| formula | space group | system | functional | remark | volume in PBEsol [Å³ per atom] | formation energy in PBEsol [eV per atom] | experiment |
|---|---|---|---|---|---|---|---|
| SmLu2Pd2 | R-3 | compare: mixture | DFT (PBEsol) | 4f levels left out | 22.79 | -0.674 | - |
| Ta3N5 | Cmcm, orthorhombic | compare: mixture | DFT (PBEsol) | - | 12.67 | -1.148 | volume 12.82 Å³/atom (diffraction), formation enthalpy -849.8 kJ/mol (powder, high-temperature oxide melt drop solution calorimetry) |
| PtCu | Pm-3m | compare: structure | DFT (PBEsol) | - | 13.17 | -0.087 | - |
| beta-Li3N | - | compare: structure | DFT (PBEsol) | - | 8.41 | -0.406 | Li3N (P6/mmm): volume 11.36 Å³/atom (diffraction), formation enthalpy -164 kJ/mol |
| KRhP | P4/nmm | compare: mixture | DFT (PBEsol) | - | 26.09 | -0.656 | - |
| Rh3LaB2 | P6/mmm, hexagonal | compare: mixture | DFT (PBEsol) | - | 13.35 | -0.699 | volume 13.63 Å³/atom (diffraction) |
| OsRe4TiN2 | P-3m1, trigonal | compare: mixture | DFT (PBEsol) | - | 11.94 | -0.511 | - |
| ZrPtGe | Pnma | compare: structure | DFT (PBEsol) | - | 16.79 | -1.063 | volume 16.91 Å³/atom (295 K, diffraction) |